Calculated properties

1. SrAl2S4 [I422], -1.6% biaxial strain in the (110) plane: PET-OMat-S (machine-learned potential) (remark: without LO-TO splitting) highest Γ-point phonon frequency 510 1/cm
2. Ba2FeH6 [Fm-3m, #225]: PBEsol hole effective mass mh* harmonically averaged over directions 6.338 m_e, arithmetic mean of the Voigt and Reuss shear moduli 21.80 GPa, Young's modulus (Voigt–Reuss–Hill average) 56.59 GPa, C11 87.74 GPa, C12 26.17 GPa
3. Pt2Al3 [R-3m]: PBEsol formation energy -0.65 eV atom⁻¹; vs experiment: Pt2Al3 (P-3m1): formation enthalpy -475 kJ/mol, or -0.9846 eV/atom (quoted from the de Boer and Pretorius compilations)
4. Pt2B [P63/mmc, #194]: PET-OMat-S (machine-learned potential) total-energy difference E − E_Pnnm 68.03 meV atom⁻¹
5. GeSn2Se6 [C2/m, #12]: SCAN+rVV10 (remark: doubtful) hole effective mass mh* harmonically averaged over directions 0.437 m_e
6. YPSe4 [P-1], at 1.5 GPa: LDA calculated minimum direct energy gap 1.059 eV
7. CsRbH2Cl4 [I422, #97]: r2SCAN0+SOC calculated minimum direct energy gap 7.694 eV
8. Li6YLuSb4 [C2/m, #12]: HSE06 average volume per atom 20.9 A^3/atom
9. ordered Sn0.5Ge1.5C [Cm, #8]: HSE06 density of states within about 0.2 eV of the Fermi energy 0.262 states/eV per atom
10. gadolinium disilicate [C2/m, #12], +1.5% biaxial strain parallel to (100): r2SCAN lowest Γ-point phonon frequency excluding acoustic modes (imaginary reported as negative) 77.71 1/cm
11. AgAu3Al4 [I4mm, #107]: optB88-vdW (remark: doubtful: it includes the strain energy of another functional's geometry) mixing enthalpy with respect to P4/nmm AuAl and P4/nmm AgAl 9.524 meV atom⁻¹
12. AsTe [I4/mmm, #139]: PBEsol lowest Γ-point phonon frequency excluding acoustic modes (imaginary reported as negative) 78.19 1/cm
13. SrCaNi2C2 [Fmmm, #69]: PET-OMat-S (machine-learned potential) formation energy 0.05 eV atom⁻¹
14. zirconium monoarsenide [P63mc, #186]: PBEsol formation energy -0.34 eV atom⁻¹
15. RhIrCu6 [P4/mmm, #123]: PBEsol (remark: without LO-TO splitting) highest Γ-point phonon frequency 256 1/cm
16. cooperite (platinous sulfide): BEEF-vdW average volume per atom 19.3 A^3/atom; vs experiment: volume 18.36 Å³/atom (diffraction)
17. In7Sn3 [C2/m, #12]: PBEsol average volume per atom 25.9 A^3/atom
18. La2CoCuC [P4/mmm, #123]: r2SCAN+rVV10 formation energy -0.18 eV atom⁻¹
19. ZnSnP2 [P-4m2]: v2-sregTM calculated band gap 0.79 eV; vs experiment: ZnSnP2 (I-42d): band gap 1.45 eV (298 K)
20. ReAl5 [Amm2, #38]: HSE06 average volume per atom 14.8 A^3/atom
21. Zr2Cd [I4/mmm]: SG4 calculated band gap 0.00 eV
22. CdIn2SiN4 [I-42m, #121]: PBEsol average volume per atom 13.5 A^3/atom
23. Ti4CN2 [I4/mmm, #139]: PBEsol calculated band gap 0.00 eV
24. SnPtS2Te2 [P2/m, #10], under uniaxial strain of -1.2% in the [100] direction: rVV10 (remark: doubtful: it relaxed to a cell whose proportions differ from the given one's by over 8%) density of states within about 0.2 eV of the Fermi energy 0.255 states/eV per atom, E(ε) − E(0) 0.263 meV atom⁻¹, uniaxial stress (tension positive) -0.267 GPa